First-principles data

Formula	Symmetry	Case	Functional	Remark	Result	expt.
Mg2HgZnTe4	Cm, No. 8	-	LDA	-	hole effective mass (harmonic mean over directions) 0.280 mₑ	-
AgFeSnSe4	Imma, No. 74	-	TM	-	net magnetic moment μ 0.14 μ_B/atom	-
C13H11Br2N2Sb	Cm	at 8 GPa	HSE06	doubtful: the cell isn't fully relaxed	calculated minimum direct band gap 2.797 eV	-
VPtS4	Cm, No. 8	ferromagnetic alignment	LDA (VWN)	-	largest local spin magnetic moment μ_spin 0.740 Bohr magnetons	-
Cr4Al3	I4/mmm, No. 139	under biaxial strain of +1.6% in the (001) plane	r2SCAN	doubtful	net magnetic moment μ 0.15 μ_B/atom	-
V3B4	Immm	-	r2SCAN	-	cell volume per atom 8.5 A^3/atom	volume 8.62 Å³/atom (295 K, diffraction)
Al5GaN5As	P1, No. 1	under biaxial strain of +1.2% in the (001) plane	r2SCAN+D3(BJ)-ATM	-	calculated band gap E_g 1.29 eV	-
SrAg2GeS4	Pmn21	+3% biaxial strain in the (100) plane, other dimensions held	PBEsol	-	hole effective mass (harmonic mean over directions) 0.948 mₑ; strain-induced change in total energy 10.02 meV atom⁻¹; mean in-plane normal stress in the tension-positive convention 2.277 GPa	-
Ba3LaAu4	P4/mmm	-	PET-OMat-S (machine-learned potential)	without LO-TO splitting	maximum zone-center phonon frequency (no LO-TO splitting) 101 cm^-1	-
Pb2ZrSnO6	P4/mmm	-	G0W0+BSE	-	median optical transition energy 5.631 eV	-
MnPt2	I41/amd, No. 141	-	MACE-MPA-0 (machine-learned potential)	-	K_0 193 GPa	-
BaSrScFeO6	F-43m, No. 216	-	r2SCAN	not the ground state	G_Hill 99.51 GPa; Young's modulus (Voigt–Reuss–Hill average) 248.1 GPa; c11 293.4 GPa; c12 97.79 GPa; c44 100.7 GPa; largest local spin magnetic moment μ_spin 2.433 Bohr magnetons	-
PbS	R3m, No. 160	-	r2SCAN+rVV10	-	calculated minimum direct band gap 2.031 eV	PbS (rocksalt, Fm-3m): smallest direct gap 0.41 eV (300 K)
fcc Ar	Fm-3m	-0.8% biaxial strain in the (111) plane	DSH	doubtful: the differences between the cells may be largely numerical noise or rounding	calculated minimum direct band gap 14.70 eV	unstrained Ar (solid, Fm-3m): band gap 14.16 eV
TiTa2Fe3	P4/mmm, No. 123	-	LDA	-	c13 196.6 GPa; c33 359.7 GPa; c44 68.45 GPa; largest local spin magnetic moment μ_spin 0.877 Bohr magnetons; MAE (positive for easy axis) -0.008 meV atom⁻¹; MCA energy density (+ easy axis, − easy plane) -0.102 MJ/m³	-
W3Se4	P63/m	-	HSE06	doubtful: the average over energy may be far from the value at the Fermi level itself, and can even change the other way	near-Fermi-level density of states (DOS, window half-width ≈ 0.4 eV) 0.420 states/eV per atom	-
Sb2InSn	P4/mmm, No. 123	-	optB88-vdW	doubtful: the k-mesh, or the interpolation on it, may be too coarse	near-Fermi-level density of states (DOS, window half-width ≈ 0.2 eV) 0.632 states/eV per atom; average Fermi velocity 7.307 10⁵ m/s	-
Hf3InP	Cmcm, No. 63	under uniaxial strain of +2.4% in the [010] direction	MACE-MPA-0 (machine-learned potential)	-	strain-induced change in total energy 1.986 meV atom⁻¹; uniaxial tensile stress (negative in compression) 1.316 GPa	-
SbGaO2Se	P4mm, No. 99	-	PBEsol	-	static ε_r 76.0	-
In2Cu2BiSb	P-4m2, No. 115	pressure: 1 GPa	HSE06	doubtful: the k-mesh, or the interpolation on it, may be too coarse	near-Fermi-level density of states (DOS, window half-width ≈ 0.2 eV) 0.376 states/eV per atom	-
HfZr2Rh3	Immm	-0.5% biaxial strain in the (001) plane	PBEsol	-	cell volume per atom 17.5 A^3/atom	-
K3SbO4	P-43n	-	vdW-DF3-opt2	doubtful	hole effective mass (harmonic mean over directions) 6.810 mₑ	-
TiTa2VS8	P2/m, No. 10	-	r2SCAN+D3(BJ)	-	cell volume per atom 19.1 A^3/atom	-
PdSe2	Pa-3, No. 205	-	AM05	-	near-Fermi-level density of states (DOS, window half-width ≈ 0.4 eV) 0.558 states/eV per atom	-
CrB-type VB	Cmcm, No. 63	-	r2SCAN	-	near-Fermi-level density of states (DOS, window half-width ≈ 0.2 eV) 0.288 states/eV per atom; average Fermi velocity 4.146 10⁵ m/s	-
ordered PbS0.25Te0.75	R-3m, No. 166	-	r2SCAN	-	cell parameter a 4.523 Å; cell length c 88.45 Å; mass per unit volume 7.907 g cm⁻³; average nearest-neighbour interatomic distance 3.183 Å; minimum first-shell coordination distance d_min of Te 3.245 Å; longest Te–neighbour distance in the first coordination sphere 3.257 Å	-
Fe5Co2Pt	R3m, No. 160	under biaxial strain of +4.5% in the (0001) plane	CHGNet 0.3.0 (machine-learned potential)	-	strain-induced change in total energy 35.32 meV atom⁻¹; mean in-plane normal stress in the tension-positive convention 10.35 GPa	-
MgTi2O4	Cmcm	-3% biaxial strain in the (001) plane	GFN1-xTB (tight binding)	-	cell volume per atom 8.4 A^3/atom	-
ZrRhAgSn	F-43m, No. 216	-	MACE-MPA-0 (machine-learned potential)	without LO-TO splitting	maximum zone-center phonon frequency (no LO-TO splitting) 166 cm^-1	-
YOBr	R-3m, No. 166	at the lattice parameters of YOCl	rev-vdW-DF2	-	G_Hill 36.52 GPa; Young's modulus (Voigt–Reuss–Hill average) 95.13 GPa; c11 148.8 GPa; c12 64.85 GPa; c13 47.49 GPa	-
Sn3Cd3STe5	Cm	-	r2SCAN	-	calculated band gap E_g 0.00 eV	-
Pd3Sn	Fm-3m, No. 225	at the lattice parameters of Ni3Sn	LDA	-	calculated band gap E_g 0.00 eV	-